Simulation summary

DFT (PBEsol) gives tetragonal KLuIrO₄ (I4mm, tetragonal) a mass per unit volume of 8.807 g/cc, a mean distance to the closest neighbouring atom of 2.058 Å, a lattice constant a of 3.850 Å, a c-axis length of 11.96 Å and an average Lu-site bond length (first coordination sphere) of 2.074 Å.
DFT (PBEsol) gives cubic LuYOsZn (F4̄3m, cubic) a mass per unit volume of 11.12 g/cc, a mean distance to the closest neighbouring atom of 2.931 Å, a lattice constant a of 6.770 Å and an average Zn-site bond length (8 nearest neighbors) of 2.931 Å.
DFT (PBE) gives V2Nb2MoC5 (R-3m) a mass per unit volume of 7.217 g/cc, a mean distance to the closest neighbouring atom of 2.158 Å, a lattice constant a of 3.074 Å, a c-axis length of 37.41 Å and an average V-site bond length (6 nearest neighbors) of 2.123 Å.
DFT (PBEsol) predicts that orthorhombic CoPd₃Ge₂ (Amm2, orthorhombic) has a mass per unit volume of 10.07 g/cc, a mean distance to the closest neighbouring atom of 2.485 Å, a lattice constant a of 4.673 Å, a b of 2.843 Å, a c-axis length of 13.00 Å and an average Ge-site bond length (12 nearest neighbors) of 2.733 Å.
DFT (PBEsol) gives rhombohedral CdSi₂ (R3̄m, rhombohedral) a mass per unit volume of 4.675 g/cc, a mean distance to the closest neighbouring atom of 2.557 Å, a lattice constant a of 3.733 Å, a c-axis length of 14.89 Å and an average Cd-site bond length (8 nearest neighbors) of 2.943 Å.
DFT (r2SCAN) predicts that trigonal AlBP₂ (P3m1, trigonal) has a mass per unit volume of 2.595 g/cc, a mean distance to the closest neighbouring atom of 2.088 Å, a lattice constant a of 3.508 Å, a c-axis length of 5.988 Å and an average Al-site bond length (4 nearest neighbors) of 2.288 Å.
DFT (PBE) gives rhombohedral Hf₄S₇Se (R3m, rhombohedral) a mass per unit volume of 5.916 g/cc, a mean distance to the closest neighbouring atom of 2.570 Å, a lattice constant a of 7.416 Å, a c-axis length of 17.99 Å and an average Hf-site bond length (6 nearest neighbors) of 2.576 Å.
DFT (PBE) predicts that tetragonal Ca₂ScNbO₆ (I4/m, tetragonal) has a mass per unit volume of 4.131 g/cc, a mean distance to the closest neighbouring atom of 2.094 Å, a lattice constant a of 5.585 Å, a c-axis length of 8.094 Å and an average Ca-site bond length (12 nearest neighbors) of 2.835 Å.
PBE+D3(BJ) gives NaGaSSe (P3m1) a mass per unit volume of 3.329 g/cc, a mean distance to the closest neighbouring atom of 2.538 Å, a lattice constant a of 3.734 Å, a c-axis length of 16.84 Å and an average Na-site bond length (4 nearest neighbors) of 2.838 Å.
DFT (PBEsol) gives MoFe2Al (Fm-3m) (remark: not the ground state) a mass per unit volume of 8.060 g/cc, a mean distance to the closest neighbouring atom of 2.504 Å, a lattice constant a of 5.782 Å and an average Mo-site bond length (8 nearest neighbors) of 2.504 Å.
DFT (PBE) gives tetragonal Fe₆GeSi (P4/mmm, tetragonal) a mass per unit volume of 7.727 g/cc, a mean distance to the closest neighbouring atom of 2.529 Å, a lattice constant a of 3.608 Å, a c-axis length of 7.195 Å and an average Fe-site bond length (12 nearest neighbors) of 2.549 Å.
DFT (PBEsol) predicts that Mn2SiMoO7 (Cm) has a mass per unit volume of 4.253 g/cc, a mean distance to the closest neighbouring atom of 1.766 Å, a lattice constant a of 6.408 Å, a b of 8.624 Å, a c-axis length of 4.991 Å and a conventional-cell β of 101.7 degrees.
rev-vdW-DF2 gives hexagonal CrNbAs₂Cl₂ (P6̄m2, hexagonal) a mass per unit volume of 5.360 g/cc, a mean distance to the closest neighbouring atom of 2.498 Å, a lattice constant a of 3.104 Å, a c-axis length of 27.16 Å and an average Nb-site bond length (6 nearest neighbors) of 2.626 Å.
DFT (PBE) gives cubic YScO₃ (Pm3̄m, cubic) a mass per unit volume of 4.688 g/cc, a mean distance to the closest neighbouring atom of 2.170 Å, a lattice constant a of 4.009 Å and an average Sc-site bond length (6 nearest neighbors) of 2.004 Å. As measured, YScO3 (perovskite, Pnma) has a density of 4.931 g/cm³ (from unit-cell volume).
DFT (PBE) gives tetragonal PbCaRu₂O₆ (I4̄2m, tetragonal) a mass per unit volume of 7.443 g/cc, a mean distance to the closest neighbouring atom of 2.102 Å, a lattice constant a of 5.506 Å, a c-axis length of 8.028 Å and an average Pb-site bond length (8 nearest neighbors) of 2.652 Å.
DFT (r2SCAN) predicts that SbO2 (P42/mnm) has a mass per unit volume of 6.311 g/cc, a mean distance to the closest neighbouring atom of 2.126 Å, a lattice constant a of 4.917 Å, a c-axis length of 3.347 Å and an average Sb-site bond length (6 nearest neighbors) of 2.142 Å. Measurements on SbO2 (phase not stated) find a density of 6.64 g/cm³ (artificial, from specific gravity).
DFT (PBE) gives rhombohedral NaBS₂ (R3m, rhombohedral) a mass per unit volume of 2.253 g/cc, a mean distance to the closest neighbouring atom of 2.059 Å, a lattice constant a of 3.449 Å, a c-axis length of 21.02 Å and an average Na-site bond length (4 nearest neighbors) of 2.632 Å.
rVV10 gives trigonal GeIn₂Sb₂Te₇ (P3m1, trigonal) a mass per unit volume of 6.159 g/cc, a mean distance to the closest neighbouring atom of 3.026 Å, a lattice constant a of 4.374 Å, a c-axis length of 23.41 Å and an average In-site bond length (6 nearest neighbors) of 3.073 Å.
DFT (PBE) predicts that tetragonal Mg₂SnTiO₆ (P4/mmm, tetragonal) has a mass per unit volume of 4.247 g/cc, a mean distance to the closest neighbouring atom of 2.081 Å, a lattice constant a of 3.939 Å, a c-axis length of 7.839 Å and an average Mg-site bond length (12 nearest neighbors) of 2.784 Å.
DFT-LDA predicts that trigonal Ga₂AlP₃ (P3m1, trigonal) has a mass per unit volume of 3.635 g/cc, a mean distance to the closest neighbouring atom of 2.338 Å, a lattice constant a of 3.811 Å, a c-axis length of 18.84 Å and an average P-site bond length (4 nearest neighbors) of 2.341 Å.
DFT (PBE) predicts that trigonal PbAl₂ZrO₆ (P3̄m1, trigonal) has a mass per unit volume of 5.941 g/cc, a mean distance to the closest neighbouring atom of 1.945 Å, a lattice constant a of 3.492 Å, a c-axis length of 11.87 Å and an average Zr-site bond length (8 nearest neighbors) of 2.206 Å.
DFT (PBE) predicts that tetragonal KMnO₂ (I4̄2d, tetragonal) has a mass per unit volume of 3.469 g/cc, a mean distance to the closest neighbouring atom of 2.108 Å, a lattice constant a of 5.957 Å, a c-axis length of 6.800 Å and an average Mn-site bond length (4 nearest neighbors) of 1.875 Å.
DFT (PBE) predicts that orthorhombic HfZr₂GeO₈ (Pmm2, orthorhombic) has a mass per unit volume of 6.905 g/cc, a mean distance to the closest neighbouring atom of 2.018 Å, a lattice constant a of 3.541 Å, a b of 3.557 Å, a c-axis length of 10.72 Å and an average Ge-site bond length (4 nearest neighbors) of 1.981 Å.
DFT (PBE) predicts that hexagonal Sc₂TaAsN₄ (P6̄m2, hexagonal) has a mass per unit volume of 7.340 g/cc, a mean distance to the closest neighbouring atom of 2.234 Å, a lattice constant a of 3.122 Å, a c-axis length of 10.77 Å and an average As-site bond length (6 nearest neighbors) of 2.325 Å.
DFT (PBE) gives rhombohedral SrAl₂HfO₆ (R32, rhombohedral) a mass per unit volume of 6.595 g/cc, a mean distance to the closest neighbouring atom of 1.972 Å, a lattice constant a of 5.302 Å, a c-axis length of 12.91 Å and an average Hf-site bond length (3 nearest neighbors) of 2.054 Å.
DFT (PBE) predicts that CGeSi6 (P3m1) has a mass per unit volume of 2.892 g/cc, a mean distance to the closest neighbouring atom of 2.206 Å, a lattice constant a of 3.690 Å, a c-axis length of 12.33 Å and an average C-site bond length (4 nearest neighbors) of 2.132 Å.
DFT (PBEsol) gives tetragonal InAl₇ (P4/mmm, tetragonal) a mass per unit volume of 3.627 g/cc, a mean distance to the closest neighbouring atom of 2.855 Å, a lattice constant a of 5.889 Å, a c-axis length of 4.010 Å and an average In-site bond length (12 nearest neighbors) of 2.950 Å.
DFT-LDA gives cubic SrTiO3 (Pm-3m) (+1.6% biaxial strain in the (001) plane) a mass per unit volume of 5.171 g/cc, a mean distance to the closest neighbouring atom of 2.098 Å, a shortest Sr nearest-neighbour distance of 2.741 Å, a longest Sr bond length in the first coordination shell of 2.774 Å and an out-of-plane strain ε⊥ for the (001) orientation of -0.875 %. Measurements on unstrained SrTiO3 (tausonite, cubic perovskite, Pm-3m) find a density of 5.12 g/cm³.
DFT (PBEsol) gives B2 YAu (Pm-3m) a mass per unit volume of 10.64 g/cc, a mean distance to the closest neighbouring atom of 3.072 Å, a lattice constant a of 3.547 Å and an average Au-site bond length (8 nearest neighbors) of 3.072 Å. Measurements on it find a = 3.559 Å (CsCl type, 298 K).
DFT (PBE) predicts that tetragonal Mn₄PtNi₅ (P4/mmm, tetragonal) has a mass per unit volume of 9.400 g/cc, a mean distance to the closest neighbouring atom of 2.503 Å, a lattice constant a of 2.969 Å, a c-axis length of 14.19 Å and an average Pt-site bond length (12 nearest neighbors) of 2.720 Å.
rev-vdW-DF2 gives orthorhombic GeS (Pnma, orthorhombic) a mass per unit volume of 4.155 g/cc, a mean distance to the closest neighbouring atom of 2.458 Å, a lattice constant a of 10.60 Å, a b of 3.685 Å, a c-axis length of 4.284 Å and an average S-site bond length (3 nearest neighbors) of 2.464 Å. Experimentally, it has a density of 4.24 g/cm³ (orthorhombic, single crystal, calculated from X-ray cell) and a = 10.481, b = 3.646, c = 4.299 Å (diffraction, on the paper's own axes).
DFT (PBE) gives cubic WRu₂Al (Fm3̄m, cubic) a mass per unit volume of 11.92 g/cc, a mean distance to the closest neighbouring atom of 2.653 Å, a lattice constant a of 6.128 Å and an average W-site bond length (8 nearest neighbors) of 2.653 Å.